BLYP gives CaP4 (P21/c) (remark: doubtful) an average high-frequency dielectric constant of 8.366 and a mean long-wavelength refractive index of 2.893.
DFT-HSE06 gives neutral H in an interstitial position in CuAgRb2Br4Cl2 (I4/mmm) (40-atom supercell, referenced to the pure elements) (remark: doubtful: it includes the strain energy of another functional's geometry) a formation enthalpy of 0.4 eV.
DFT-HSE06 gives Tl incorporated on the Al sublattice (site 3 of 5) in ordered LaGa0.5Al3.5 (P-4m2) (x_Tl = 14.3%) a near-Fermi-level density of states (DOS, window half-width ≈ 0.4 eV) of 0.424 states/eV per atom.
WC gives a (1 0 0)-oriented surface of Sc4AsS3 (I4/mmm) (film 5.2 angstroms in thickness) (remark: doubtful) a near-Fermi-level density of states (DOS, window half-width ≈ 0.2 eV) of 0.531 states/eV per atom.
OFR2 predicts that ordered Sc1.5In0.5N (P63/mmc) (remark: doubtful: it includes the strain energy of another functional's geometry) has an E_form of -1.6 eV atom⁻¹.
DFT-r2SCAN gives a neutral Ag vacancy defect (site 2 of 2) in SnGaAg2Se4 (I-4) (40-atom supercell, referenced to the pure elements) a formation enthalpy of -0.3 eV.
DFT-HSE06 predicts that the (110) surface of Fe5Pt4Ni (Pmmm) (8.6 Å film) has an E_vac − EF of 4.8 eV.
DFT-r2SCAN gives a (0 0 1)-oriented surface of AlV8Ge2 (C2/m) (film 11.2 angstroms in thickness) (remark: doubtful) a surface energy of 2.2 J/m².
PET-OMAD-S (machine-learned potential) predicts that ordered Cd0.2Zn0.8S0.4Te0.6 (R3m) has a V/N of 26 Å3/atom.
DFT-PBEsol predicts that ordered Li2SiSe0.5S2.5 (Cm) has a V/N of 20 Å3/atom.
DFT-PBEsol predicts that Hg2Ag2Au3Mg2 (Cm) has a theoretical density of 13.04 g/cm3, a ⟨dNN⟩ of 2.851 Å, a unit cell dimension a of 9.543 Å, a lattice constant b of 4.023 Å, a c-axis lattice parameter of 8.908 Å and an angle between the a and c axes of the conventional cell of 110.7 °.
DFT-r2SCAN predicts that the (101) surface of LaAgF4 (P4/mmm) (13.2 Å film) has a surface energy of 0.4 J/m².
DFT-PBEsol predicts that Bi incorporated on the Te sublattice (site 1 of 3) in a sheet of ordered W0.5Mo0.5Se0.5Te1.5 (site fraction 1/18) has a ΔE_sub of 1.5 eV.
HSE12s gives a (11-20)-oriented surface of HfScP2 (R-3m) (film 12.9 angstroms in thickness) an E_vac − EF of 3.8 eV.
DFT-r2SCAN gives a (110) film of GaNiTa (≈12 Å thick, Ga → In substitution at the outermost Ga sites) an E_vac − EF of 4.2 eV.
DFT-PBEsol predicts that the (10-10) surface of BaCa3Pd (P63/mmc) (14.1 Å film) has a near-Fermi-level density of states (DOS, window half-width ≈ 0.2 eV) of 0.975 states/eV per atom.
HISS gives a (0 1 0)-oriented surface of ordered Cd0.2Hg0.8Se0.2Te0.8 (Imm2) (film 4.6 angstroms in thickness) a computed energy gap of 2.0 eV.
DFT-r2SCAN gives TaMnB4 (P6/mmm) a unit cell dimension a of 3.038 Å and a c-axis lattice parameter of 6.391 Å.
DFT-HSE06 predicts that magnesium sulfate (I41/amd) has a V/N of 10 Å3/atom. Experimentally, MgSO4 (Pnma) has a volume of 11.39 Å³/atom (300 K, diffraction).
HISS predicts that GaIn2TeSe2 (Cm) has a computed energy gap of 1.5 eV.
DFT-HSE06 predicts that CrLaOSe2 (C2/m) has a largest single-site spin moment (m_max) of 3.136 μB.
DFT-HSE06 gives Zn incorporated on the Cu sublattice in A-site-ordered perovskite V4Cu3NaO12 (site fraction 1/6) a near-Fermi-level density of states (DOS, window half-width ≈ 0.4 eV) of 0.174 states/eV per atom.
DFT-r2SCAN predicts that Mn incorporated on the Sb sublattice in Sc3Sb2Te (C2/m) (site fraction 1/10) has a unit cell dimension a of 7.174 Å, a lattice constant b of 12.45 Å, a c-axis lattice parameter of 4.146 Å, an avg. dopant–NN distance (6 neighbors) of 2.511 Å and a lattice volume change on a per-atom basis of -0.951 %.
HLE17 gives a neutral In-on-Ge antisite defect in In2CdGeO6 (R3) (cell size N_atoms = 40) a total spin magnetic moment of the cell of 0.999 μB and a largest single-site spin moment (m_max) of 0.100 μB.
DFT-r2SCAN predicts that a (1 1 0)-oriented surface of PbYb (P4/mmm) (film 10.0 angstroms in thickness) has an E_vac − EF of 3.2 eV.
MS-B86bl gives Ti substituting for Cr in WCr2 (Fd-3m) (1 in 16) (remark: doubtful: it includes the strain energy of another functional's geometry) a ΔE_sub of 0.1 eV.
DFT-r2SCAN predicts that the (010) surface of Rb2CaZn2Se4 (C2/m) (6.2 Å film) has a conduction band minimum below the vacuum level of 2.6 eV.
r2SCAN+SOC predicts that a neutral Al vacancy in SrZn2AlSi (I4mm) (25-atom cell, from the pure elements) (remark: doubtful) has a formation enthalpy of 1.4 eV.
optB88-vdW gives Br incorporated on the S sublattice (4-fold site) in Rh3S8 (R-3) (site fraction 1/24) a near-Fermi-level density of states (DOS, window half-width ≈ 0.4 eV) of 0.278 states/eV per atom.
DFT (LDA) gives the neutral Y self-interstitial in In3NiY3Si2 (P31m) (27-atom supercell, referenced to the pure elements) (remark: doubtful: it includes the strain energy of another functional's geometry) a formation enthalpy of 2.8 eV.
vdW-DF3-opt1 gives a (0 0 1)-oriented surface of bismuth oxysulfide (Pnnm) (film 7.6 angstroms in thickness) an E_vac − E_VBM of 5.2 eV.
BLYP+D3 gives a (1 0 0)-oriented surface of ordered AlP0.8Sb0.2 (I-4) (film 8.8 angstroms in thickness) (remark: doubtful: it includes the strain energy of another functional's geometry) a surface energy of 1.8 J/m².